Compound; Symmetry; Case; Method; Result; observed
ordered Sn0.5Si2.5N4; Pm; -; HSE; "lattice parameter a 7.714 angstrom; lattice parameter b 2.980 angstrom; cell parameter along the c axis 7.843 angstrom"; -
intermetallic SrAgIn2; Cmcm; -; r²SCAN; "lattice parameter a 4.816 angstrom; lattice parameter b 11.27 angstrom; cell parameter along the c axis 7.661 angstrom"; -
tungsten diphosphide; C2/m; substitutional Br impurity at the P site (BrP) (6-fold site), 1 in 24; r²SCAN; "lattice parameter a 8.530 angstrom; lattice parameter b 3.227 angstrom; cell parameter along the c axis 7.461 angstrom; average distance from the dopant site to its 6 nearest neighbors 2.667 angstrom; change in average atomic volume 1.752 %"; -
intermetallic MgTaPd6; P4/mmm; -; r²SCAN; "lattice parameter a 3.943 angstrom; cell parameter along the c axis 7.816 angstrom"; -
Hf2Sn2S7Se; Pm; -; r2SCAN+D3(BJ); "lattice parameter a 6.417 angstrom; lattice parameter b 3.655 angstrom; cell parameter along the c axis 12.00 angstrom"; -
Ag3PSe4; Pmn21; substitutional Sb impurity at the Se site (SbSe) (site 1 of 3), 1 in 16; r²SCAN; "lattice parameter a 7.862 angstrom; lattice parameter b 7.440 angstrom; cell parameter along the c axis 6.704 angstrom; ⟨dNN⟩ at the dopant site 2.537 angstrom; change in average atomic volume 0.548 %"; -
GaInAsSb; P4mm; substitutional Si impurity at the As site (SiAs), 1 in 8; r²SCAN; "lattice parameter a 3.840 angstrom; cell parameter along the c axis 7.029 angstrom; average distance from the dopant site to its 5 nearest neighbors 2.634 angstrom; change in average atomic volume -0.521 %"; -
B2 AlPd; Pm-3m; substitutional Li impurity at the Al site (LiAl), 1 in 16; r²SCAN; "lattice parameter a 3.048 angstrom; average distance from the dopant site to its 8 nearest neighbors 2.679 angstrom; change in average atomic volume -0.400 %"; -
Ge3Si; Cmcm; -; r²SCAN; "lattice parameter a 7.938 angstrom; lattice parameter b 11.21 angstrom; cell parameter along the c axis 3.967 angstrom"; -
potassium tetraiodoaurate; P21/c; -; HSE; "lattice parameter a 10.24 angstrom; lattice parameter b 7.190 angstrom; cell parameter along the c axis 14.31 angstrom; calculated density 4.791 g/cm3; ⟨dNN⟩ 2.805 angstrom; β (conventional cell) 102.0 °"; a = 9.686, b = 7.045, c = 13.932 Å (diffraction, on the paper's own axes)
intermetallic CaCuBi; F-43m; -; GGA-PBEsol; "lattice parameter a 6.578 angstrom; calculated density 7.296 g/cm3; ⟨dNN⟩ 2.848 angstrom; smallest interatomic separation 2.848 angstrom"; -
YSc2In3Te6 (yttrium scandium indium telluride); C2/m; substitutional Sb impurity at the Te site (SbTe) (site 1 of 2), 1 in 18; r²SCAN; "lattice parameter a 7.455 angstrom; lattice parameter b 12.89 angstrom; cell parameter along the c axis 8.263 angstrom; average distance from the dopant site to its 6 nearest neighbors 3.064 angstrom; change in average atomic volume -0.821 %"; -
intermetallic Sc3Ni2Ga; P4/mmm; -; r²SCAN; "lattice parameter a 3.201 angstrom; cell parameter along the c axis 9.736 angstrom"; -
LaCoIrGe2 (lanthanum cobalt iridium germanide); I-4m2; -; r²SCAN; "lattice parameter a 4.111 angstrom; cell parameter along the c axis 10.63 angstrom"; -
LaPd2Al3; P6/mmm; Li substituting for Pd, 1 in 12; r²SCAN; "lattice parameter a 5.496 angstrom; cell parameter along the c axis 4.266 angstrom; average distance from the dopant site to its 6 nearest neighbors 2.704 angstrom; change in average atomic volume 0.261 %"; -
ZnSrC2O6; R-3; substitutional S impurity at the O site (SO), 2.38% S; HSE; "lattice parameter a 4.944 angstrom; cell parameter along the c axis 16.92 angstrom; ⟨dNN⟩ at the dopant site 1.734 angstrom; change in average atomic volume 1.651 %"; -
Nb5Si3; Fmmm; -; GGA-PBEsol; "lattice parameter a 9.255 angstrom; lattice parameter b 9.266 angstrom; cell parameter along the c axis 11.80 angstrom"; -
Bi2Ti2Sr2OF2; Fmmm; substitutional Se impurity at the Bi site (SeBi), 1 in 8; r²SCAN; "lattice parameter a 5.814 angstrom; lattice parameter b 5.813 angstrom; cell parameter along the c axis 21.27 angstrom; average distance from the dopant site to its 4 nearest neighbors 2.768 angstrom; change in average atomic volume -1.641 %"; -
Ti2Si2MoC5; R3m; Ga substituting for Si (site 2 of 2), 1 in 8; r²SCAN; "lattice parameter a 3.202 angstrom; cell parameter along the c axis 40.70 angstrom; average distance from the dopant site to its 4 nearest neighbors 2.056 angstrom; change in average atomic volume 0.934 %"; -
AuSbTe2; Cmmm; -; r²SCAN; "lattice parameter a 5.961 angstrom; lattice parameter b 8.490 angstrom; cell parameter along the c axis 4.281 angstrom"; -
cinnabar-type mercury(II) oxide; -; substitutional Sb impurity at the Hg site (SbHg), 1 in 12; r2SCAN+rVV10; "lattice parameter a 3.536 angstrom; cell parameter along the c axis 8.759 angstrom"; -
InCu2Se2S; Cc; -; r²SCAN; "lattice parameter a 6.888 angstrom; lattice parameter b 11.83 angstrom; cell parameter along the c axis 6.841 angstrom"; -
magnesium silicide; Fm-3m; substitutional Zr impurity at the Mg site (ZrMg), 3.85% Zr; r²SCAN; "lattice parameter a 6.342 angstrom; average distance from the dopant site to its 4 nearest neighbors 2.696 angstrom; change in average atomic volume 0.171 %"; -
Mg2CuInSe4 (magnesium copper indium selenide); Cm; substitutional Zn impurity at the In site (ZnIn), 1 in 6; r²SCAN; "lattice parameter a 15.34 angstrom; lattice parameter b 4.124 angstrom; cell parameter along the c axis 7.232 angstrom; average distance from the dopant site to its 4 nearest neighbors 2.486 angstrom; change in average atomic volume -0.900 %"; -